gas-phase oxidative addition Ru(PhEt) + HCl → RuH(PhEt)Cl, PhEt: ethylbenzene; ωB97M-V//ωB97X-D3(BJ) (ωB97X-V for some structures) (remark: this method missed its lab check on transition metals' reaction enthalpies); 298 K reaction enthalpy -230.0 kJ/mol; ΔGr at 1 bar and 100 °C -171.1 kJ/mol; ΔGr at 1 bar and 200 °C -154.8 kJ/mol; ΔGr at 1 bar and 300 °C -138.3 kJ/mol; ΔGr at 1 bar and 400 °C -121.9 kJ/mol
the asymmetric 19.1° tilt grain boundary about [111], (-1 5 -4)/(-1 2 -1) in fcc Cu; r2SCAN meta-GGA (remark: a lower structure may exist; may depend on the cell's size); V_exc per unit area 0.26 Å; shortest Cu–Cu interatomic distance 2.26 Å
clean Co(0001), ordered monolayer of the sulfonic acid C12H26O3S (R-SO3H → RSO3* + ½ H2, R = dodecyl), 4.76 molecules per nm², 1 per cell; optB88-vdW on rev-vdW-DF2 geometries (remark: not checked against measurements); per-molecule reaction energy ΔEr (from the uncoated surface and gaseous reactant, ΔEr < 0 favorable) -2.75 eV
Langmuir–Hinshelwood step CoCl* + H* → Co* + HCl* on Si-terminated CoSi₂(111); harmonic transition-state theory on r²SCAN+rVV10//rev-vdW-DF2 (remark: the same calculation in rev-vdW-DF2 missed its lab check on barriers); log10 of the forward rate constant in s⁻¹ at 200 °C, per site at unit coverages 0.3; log10 of the forward rate constant in s⁻¹ at 300 °C, per site at unit coverages 2.6; log10 of the forward rate constant in s⁻¹ at 400 °C, per site at unit coverages 4.3; log10 of the reverse rate coefficient in s⁻¹ per surface site at 300 °C, for unit coverages of the reacting species 10.5
amorphous SiO₂ with 4.1 OH/nm², tricarbonyl(1,3-cyclohexadiene)ruthenium adsorbed on a full inhibitor layer of bis(dimethylamino)dimethylsilane (bound by SiMe2(NMe2)2 + H* → SiC4H12N* + C2H7N; 2.1 per nm²), less one molecule per cell,, 1.45 nm² cell; ωB97M-V//r²SCAN+rVV10 (remark: not checked against measurements; one patch of a glass that a learned potential made; the reference layer relaxed to a lower form; the slab has a lower form); molecular adsorption energy (negative if bound) -0.77 eV
dissociation step *CH₃N(C)CH₂CH₂N(C)CH₂ → *CH₃N(C)CH₂CH₂NC + *CH₂ on the (110) facet of CoAl terminated by both Al and Co; r²SCAN+rVV10//rev-vdW-DF2 (remark: the same calculation in rev-vdW-DF2 missed its lab check; the energy of spin polarization is rev-vdW-DF2's; the slab's lower magnetic state isn't used); activation barrier relative to the adsorbed reactant 0.89 eV
diamond cubic silicon (No. 227), Ti_Si defect, charge -1, spin 1/2, about D2d symmetry, nucleus: Si with 4 Si at 2.34 to 2.36 Å, 5.98 Å from the atom with the most spin, mean of 8 alike; PBEsol on HSE06 geometries (remark: sensitive to the k-mesh); net spin within the atom's Voronoi cell 0.005 electrons
c-boron arsenide, Mg_B defect, charge -1, no free-carrier scattering, 1e20 defects/cm³; PBEsol (partly with r²SCAN force constants) + T-matrix and Boltzmann transport (remark: the same calculation in r2SCAN missed its lab check on dopants that give free carriers); average defect scattering rate of 1.5 THz phonons from the force-constant difference alone 0.84 ns⁻¹; average defect scattering rate of 2 THz phonons from the force-constant difference alone 3.5 ns⁻¹; average defect scattering rate of 3 THz phonons from the force-constant difference alone 180 ns⁻¹; average defect scattering rate of 4 THz phonons from the force-constant difference alone 130 ns⁻¹; average defect scattering rate of 6 THz phonons from the force-constant difference alone 70 ns⁻¹; average defect scattering rate of 8 THz phonons from the force-constant difference alone 55 ns⁻¹
gaseous BH2(OMe), name: methoxyborane; ωB97M-V without VV10//ωB97X-D3(BJ) (remark: not checked against measurements); electronic contribution to the mean static polarizability 5.04 Å3
tantalum nitride (TaN) (No. 187), unsupported Ø 0.99 nm nanowire with [10-10] axial orientation, made, 36 atoms per repeat, as Ta18N18; RPBE on rescaled r²SCAN geometries (remark: another spin state competes); max. site magnetic moment 0.37 μB; minimum atomic magnetic moment m_min (negative when opposite to the largest moment) -0.12 μB; net total of the atom-resolved magnetic moments (36-atom cell) 0.56 μB
polar o-ZrO₂ with 6.25% of the cations replaced by Ge, (001) film at 0% biaxial strain, one quasi-random Zr30Ge2O64 cell, uniform polarization reversal with the polar and spacer layers swapping roles; r²SCAN+rVV10; average anion displacement relative to the cations 0.466 Å; path-averaged dynamical charge of the anion -1.94 e
aqueous binding of C₄H₅NO₄²⁻ to [Zn(H₂O)₆]²⁺ yielding [Zn(C₄H₅NO₄)(H₂O)₃] + 3 H₂O, ligand, in any protonation state: iminodiacetate; LC-ωPBE-D3(BJ)/SMD//B3LYP-D4 with no outer waters (remark: the same calculation in ωB97M-V/SMD missed its lab check; the method's mean absolute error on like measurements is 8.8 log units); binding constant expressed as log10 K at 25 °C 21.6
AlH₂(N(CH₃)₂)* decomposition to AlH₂* and N(CH₃)₂* on the aluminum-terminated (110) surface of Al₃Ta; harmonic transition-state theory on rev-vdW-DF2 (remark: this method missed its lab check on barriers); 200 °C forward rate constant, log10(k/s⁻¹) 3.2; 300 °C forward rate constant, log10(k/s⁻¹) 5.0; 400 °C forward rate constant, log10(k/s⁻¹) 6.2; log10 of the reverse rate coefficient in s⁻¹ per surface site at 300 °C, for unit coverages of the reacting species 9.1; base-10 logarithm of the reactive sticking coefficient at 300 °C 0.0
strontium titanate (SrTiO₃) (No. 9); DD-PBE0 on r²SCAN+rVV10 geometries (remark: its symmetry isn't settled); computed electronic band gap 3.42 eV [measured: SrTiO3 (perovskite, Pm-3m): band gap = 3.25 eV (ellipsometry)]
bare (10-10) surface of wurtzite ZnO, etch step CF4(g) → CF3 (on 1 O) + F (on 2 Zn) (CF4 breaking its C-F bond), 1.34 nm² cell; r²SCAN+rVV10; ΔE_ZPE, adsorbed reactant to TS -0.05 eV; ZPE correction to ETS (referenced to the separated reactants) -0.03 eV; zero-point energy correction to the adsorption energy prior to reaction 0.01 eV; ΔZPE_rxn (separated reactants → product) 0.00 eV
a free-standing (011) film of 8 cation layers cut from monoclinic (P21/c) HfO2, with 1 H2O taken up on each face per 37 Å² cell; r²SCAN+rVV10 (remark: not checked against measurements; sensitive to the arrangement of H); absolute electrostatic potential energy difference between the vacuum regions on either side of the slab 0.00 eV; IE shift vs. bare film (from bulk Ev, avg. of both faces) -0.15 eV